Calculated properties

crystal, symmetry, system, method, remark, result, experiment
Ga₂In₂As₃P with +0.1% applied strain, -, -, VASP (mBJ), -, log10 of the direct electron Auger coefficient Cn -29.07 cm⁶/s; lowest X- or L-valley energy relative to the Γ conduction-band minimum 0.405 eV, -
Sc2In4N, Amm2, -, DFT (r2SCAN), -, formation energy from the elements -0.50 eV/atom, -
Al₆AcBa, Amm2, -, DFT (r2SCAN), -, magnetization M 0.00 μ_B/atom, -
ZnInGaS4, I-4, -, r²SCAN+rVV10, -, mass per unit volume 4.02 g/cm³; formation energy with respect to competing phases 14 meV per atom; atomization energy per atom 3.66 eV/atom, -
CdK₂P₂O₇, C2, -, DFT (r2SCAN), -, magnetization M 0.00 μ_B/atom, -
MoAl₂Li₂N₄, P3m1, -, "the learned potential PET-MAD, at its own relaxed structure and not DFT's", -, volume after relaxation with a machine learning potential 9.52 Å³ per atom; MLFF-predicted E_form after MLFF relaxation -1.021 eV/atom; MLIP energy above competing phases (MLIP-relaxed structures) 135 meV per atom, -
TlBi(PO4)2, C2/m, -, r²SCAN+rVV10, -, mass per unit volume 6.24 g/cm³; formation energy with respect to competing phases 37 meV per atom; atomization energy per atom 4.84 eV/atom, -
3-fold VO beside the dopant in Mg-doped polar HfO₂ with Δμ(O) = −3.9 eV, -, -, "VASP (PBEsol, Makov-Payne)", Fermi level 2 eV below the conduction edge, energy cost of forming the defect 2.00 eV, -
"GaP, doped with 10^17 cm⁻³ Be, grown at 900 °C with anion share 0", -, -, HSE (33% exact exchange) defect energies in mass action, -, log10 hole carrier concentration (cm-3) 16.98, -
V8Al4C3N, P-3m1, (10-11) surface, DFT (r2SCAN), -, specific surface energy 2.38 J/m², -
"1.6 µm of GaP, doped to 1e15 cm⁻³", -, -, "band-to-band tunnelling in the simulated diode, from HSE06-matched PBE bands", an upper limit, log₁₀ tunnelling current density at breakdown -20 A/cm², -
orthorhombic germanium monosulfide, -, (100) surface, band alignment in G0W0 (on r²SCAN's bands), -, "G0W0 ionization potential 5.57 eV; EA (G0W0, most stable surface) 3.71 eV", "GeS (Pnma): electron affinity = 4.11 eV (photoemission ionisation energy minus band gap); GeS (orthorhombic (GeS-type, Pnma)): ionisation energy = 5.7 eV (photoemission)"
AlTiRh₂, Fm-3m, (331) surface, DFT (r2SCAN), -, specific surface energy 2.05 J/m², -
anticotunnite sodium sulphide, -, -, DFT (r2SCAN), -, V/N 21.1 Å³ per atom, Na2S (Fm-3m): volume = 23.39 Å³/atom (diffraction)
GdOI, R-3m, -, r²SCAN+rVV10, -, mass per unit volume 6.89 g/cm³; formation energy with respect to competing phases 95 meV per atom; atomization energy per atom 5.76 eV/atom, -
rock-salt mercury polonide, -, -, r²SCAN+rVV10, -, V/N 29.8 Å³ per atom, volume = 30.52 Å³/atom (diffraction)
TaSn₂CoS₈, P1, -, r²SCAN+rVV10, -, formation energy from the elements -0.63 eV/atom, -
TiHgBi₂O₆, R3, -, r²SCAN+rVV10, -, V/N 13.9 Å³ per atom, -
Ga₂BaSiTe₆, I222, (310) surface, r²SCAN+rVV10, -, specific surface energy 0.34 J/m², -
PtTl2, I4/mcm, -, DFT (PBE), -, formation energy from the elements -0.05 eV/atom, -
OsErSi, Pnma, -, DFT (r2SCAN), -, V/N 17.5 Å³ per atom, -
KZr2TeS3, I4/mmm, -, r²SCAN+rVV10, -, formation energy from the elements -1.59 eV/atom, -
"Si, doped with 10^16 cm⁻³ In, grown at 1200 °C", -, -, "HSE (25% exact exchange in Si, 33% in Ge) defect energies with mass action", an upper limit, log10(compensating charge concentration [cm^-3]) 12, -
PbMgF6, R-3, -, DFT (r2SCAN), -, V/N 13.7 Å³ per atom, volume = 13.88 Å³/atom (diffraction)